DFT results

tetragonal As1 In3 P2 in I-4m2, #119 | GGA-PBEsol | E_f: -0.2 eV per atom
tetragonal Os1 Pt2 V1 in P4/mmm, #123 | r²SCAN+rVV10 | magnetic moment: 0.1 μ_B/atom
Li3BrI2 in I4/mmm | GGA-PBEsol | largest normal-mode wavenumber at the simulation cell's Brillouin-zone center: 279.3 cm-1
tetragonal Sb1 Ta1 Y1 in P4/nmm, #129 | GGA-PBEsol | volume: 22 A^3/atom
YSbO2F2 in P-4m2 | r²SCAN | E_f: -2.9 eV per atom
tetragonal As2 Nb1 Si2 Ta1 in P4mm, #99 | PET-OMat-S (machine-learned potential) | elastic stiffness constant C44: 97.24 GPa | polycrystalline Poisson's ratio ν (Hill average): 0.235 | aggregate compressional wave velocity VP: 6.022 km s⁻¹ | shear sound speed (polycrystalline): 3.546 km s⁻¹ | Debye temperature derived from elastic moduli: 460.7 K
rhombohedral Cl6 Li2 Rb1 Y1 in R-3, #148, at 4 GPa | r²SCAN | εs: 7
triclinic F6 Ga2 K1 Rb1 in P1, #1 | PET-MAD-S 1.6 (machine-learned potential) | shear sound speed (polycrystalline): 1.767 km s⁻¹ | Debye temperature derived from elastic moduli: 223.6 K
orthorhombic Al4 Ni2 Ta1 Ti1 in Pmm2, #25, uniaxial strain ∥ [001]: -3% | EAM (force field) (remark: doubtful: it relaxed to a cell whose proportions differ from the given one's by over 8%) | volume: 15 A^3/atom
Zr3Co6AlIn2 in Immm | r²SCAN | magnetic moment: 0.3 μ_B/atom
rhombohedral In2 S3 Sb2 Se3 in R3m, #160, -1% (0001) biaxial strain | PET-OMat-S+D3(BJ) (machine-learned potential) | elastic strain energy: 1.729 meV per atom | half-trace of the in-plane stress tensor (compression negative): -1.117 GPa
rhombohedral Ag2 Cl6 Zr1 in R-3, #148 | HSE06+D3(BJ) | B0: 23 GPa
Ta2AlC MAX phase | r²SCAN | volume: 14 A^3/atom
cubic Nb1 Rh1 in Pm-3m, #221, constrained to the MnRh lattice | r²SCAN | DOS near EF (about ±0.2 eV): 1.439 states/eV per atom | ⟨vF⟩: 4.716 10⁵ m/s
trigonal Hg1 Pb1 S3 Sn1 in P3m1, #156 | r²SCAN (remark: doubtful: so small a gap may close between the k-points) | theoretical Eg: 0.1 eV
cubic Se8 Sr6 Zr1 in Fm-3m, #225 | r²SCAN | crystal density: 4.362 g/cm³ | mean nearest-neighbour distance: 2.936 Å | lattice constant a: 12.39 Å | average Sr-site bond length (6 nearest neighbors): 3.110 Å
hexagonal Al3 Au1 Si2 Y3 in P-62m, #189 | r²SCAN | DOS near EF (about ±0.2 eV): 0.479 states/eV per atom
tetragonal Al3 Ga2 N5 in I4/mmm, #139 | r²SCAN (remark: without LO-TO splitting) | highest Γ-point phonon frequency: 801 cm-1
Laves phase RbBi2 | WC | volume: 36 A^3/atom
rutile-type IrO2, [110] axis strained by +2%, remaining dimensions unchanged | r²SCAN | λep: 0.171 | electron mean free path (EMFP) at room temperature: 14.31 nm
SrAg5 in F-43m, at 2 GPa | HSE | volume: 21 A^3/atom [experimental value: SrAg5 (P6/mmm) at ambient pressure: volume = 21.29 Å³/atom (diffraction)]
ZrVBi in I4/mmm | r²SCAN+D3(BJ)-ATM | DOS near EF (about ±0.2 eV): 0.449 states/eV per atom | spin polarization near EF: -37.21 % | largest atomic spin magnetic moment: 0.886 μ_B
trigonal Mg2 O4 Si1 in P-3m1, #164, uniaxial strain ∥ [11-20]: +2.4% | rigid-ion Morse (force field) | elastic strain energy: 1.835 meV per atom | σ (uniaxial, tension positive): 2.213 GPa
monoclinic As1 Ga1 In3 P3 in Pm, #6, at 4 GPa | rMS-RPBEl | theoretical Eg: 0.9 eV
cubic Ge1 Nb1 Rh1 in F-43m, #216 | GGA-PBEsol | volume: 17 A^3/atom
rhombohedral O12 W1 Y6 in R-3, #148 | r²SCAN+D3(BJ) | volume: 13 A^3/atom [experimental value: volume = 13.45 Å³/atom (diffraction)]
monoclinic Al3 As3 Ga1 Sb1 in Cm, #8, -0.5% (100) biaxial strain | DD-RSH-CAM | theoretical lowest direct bandgap: 1.756 eV
rhombohedral In2 S3 in R-3c, #167, -3% (11-20) biaxial strain, out-of-plane dimension fixed | r²SCAN | elastic strain energy: 24.47 meV per atom | half-trace of the in-plane stress tensor (compression negative): -6.293 GPa
cubic Cs1 N4 Rb1 V2 in F-43m, #216, uniaxial strain ∥ [110]: +1% | HSE | crystal density: 4.457 g/cm³ | mean nearest-neighbour distance: 2.187 Å | shortest Cs–neighbor distance in the first coordination shell: 3.402 Å | longest Cs bond length in the first coordination shell: 3.585 Å | avg. transverse strain εT: -0.312 %
trigonal Bi2 Cu2 Zr1 in P-3m1, #164 | r²SCAN | volume: 24 A^3/atom
tetragonal As1 Be2 P1 Sr1 in I4mm, #107 | PET-OMAD-S (machine-learned potential) | elastic stiffness constant C44: 23.43 GPa | polycrystalline Poisson's ratio ν (Hill average): 0.306 | aggregate compressional wave velocity VP: 5.322 km s⁻¹ | shear sound speed (polycrystalline): 2.814 km s⁻¹ | Debye temperature derived from elastic moduli: 363.3 K
CaMgRb2I6 in Pm | mBJ (remark: doubtful) | hole effective mass (harmonic mean over directions): 1.826 m₀